Calculated properties

1. Ga2 K1 Pt2 Zn1 (P4/nmm): r²SCAN+rVV10 B0 55 GPa
2. Cl2 Cu3 Se1 (Imm2): r2SCAN B0 55 GPa
3. Bi3 S6 Sb1 (P21/m): r²SCAN+rVV10 B0 34 GPa
4. O4 Pb2 Th1 (I4/mmm): r²SCAN+U density ρ 9.16 g cm⁻³, E_compound − E_competing phases 33 meV atom⁻¹
5. S7 Ti3 (P-3): r²SCAN+rVV10 largest local moment 0.23 μB, net magnetization 0.00 T, spin polarization ratio at the Fermi energy (absolute value) 0.00 %, E(lowest non-FM order) − E(FM) -5.7 meV per magnetic atom
6. ordered In1.5Ga0.5Se2S (I41/amd): r²SCAN+rVV10 magnetic moment per atom 0.00 μ_B/atom
7. In1 Sc2 Se1 (P63/mmc): r2SCAN E_form -1.13 eV/atom
8. Zn3BeSe4 (I-42m), As on Se's site: the study of a defect (r²SCAN+rVV10, along one configuration coordinate) width of the acceptor-related luminescence band at room temperature 0.32 eV, defect Huang-Rhys factor S 10.4
9. Ge2 O5 Ra1 (Cmce): HSE06 volume per atom 12.8 Å³ per atom
10. Mg4 O18 Si7 (Cccm): NEVPT2 Ni²⁺ ³A_2 → ³T_2 transition energy 0.93 eV, ³T1(F) crystal-field transition energy of divalent nickel 1.61 eV, Ni²⁺ ³T_1(P) band position 3.22 eV
11. Ni4GeSi7 (P-43m), dilute P solute: r2SCAN P solution enthalpy 0.14 eV, enthalpy of solution of P at saturation 0.45 eV, misfit volume of P -1.4 Å3, change in heat of solution ΔH_sol on going from the elemental reference to saturation 0.31 eV
12. NbFeSb (F-43m), (111) surface, no spin: r2SCAN (remark: may be polar) specific surface energy 2.06 J/m^2
13. Fe1 Tc1 Ti2 (R-3m), (11-26)-oriented surface: r2SCAN specific surface energy 2.74 J/m^2
14. Cd1 Cl1 H1 O1 Se3 Zn3 (P21/m), (0 0 1)-oriented surface: HSE06, as a correction to r²SCAN+rVV10 ionization energy of the lowest-energy surface (HSE06) 7.22 eV, electron affinity χ calculated with HSE06 4.68 eV
15. Al1 C2 N1 Si2 (Cmc21): r2SCAN r2SCAN electronic dielectric constant 5.80
16. Si1 Sr1 Zn1 (P-6m2): r2SCAN magnetic moment per atom 0.00 μ_B/atom
17. CeHf7O16 (P1): r2SCAN optical permittivity ε_opt 5.03, lowest zone-center optical phonon frequency 93 1/cm, highest Γ-point phonon frequency including LO–TO splitting 768 1/cm
18. Al7 Ru9 (Pm-3m): r2SCAN magnetic moment per atom 0.00 μ_B/atom
19. Hf4 Na1 P7 U2 (C2/m): r2SCAN volume per atom 19.7 Å³ per atom
20. B12 O19 Sr1 (Pmn21): r2SCAN volume per atom 7.8 Å³ per atom
21. Ni4 O6 Zn1 (Cmcm): r2SCAN computed energy gap 0.00 eV
22. H1 Ni8 Si16 (Imm2), spin polarisation off: r2SCAN volume per atom 12.8 Å³ per atom
23. Ni3 Sc1 (P-4m2), (1 0 2)-oriented surface: r2SCAN specific surface energy 2.04 J/m^2
24. SrO2 (C2/c): r²SCAN0 E_form -2.07 eV/atom [expt.: SrO2 (I4/mmm): formation enthalpy = -633.6 kJ/mol (298 K, Kubaschewski thermochemical tables)]
25. Ca1 O6 Sc4 (C2/m), (2 0 -5)-oriented surface: r2SCAN specific surface energy 1.31 J/m^2
26. Bi1 O32 Rb8 Sr8 V7 (P1): HSE06 computed energy gap 3.86 eV
27. Gd1 Hg11 P1 S7 Se4 (Pc), (0 1 0)-oriented surface: r²SCAN+rVV10 specific surface energy 0.53 J/m^2
28. Mg2 Sc2 Te5 (P63/mmc): r²SCAN+rVV10 shear modulus 21 GPa, tensile modulus 52 GPa
29. As4 Ga3 Li1 Zn1 (P-42m): r²SCAN, without spin-orbit coupling, over all directions electron band mass 0.06 m_e
30. Mo16 N10 Ta1 W3 (Imm2): r2SCAN E_form -0.33 eV/atom
31. B5 Hf3 Hg2 (P-3m1): r2SCAN volume per atom 12.8 Å³ per atom
32. Al1 Cu1 Li1 (P-3m1), (11-20)-oriented surface: r2SCAN workfunction 3.65 eV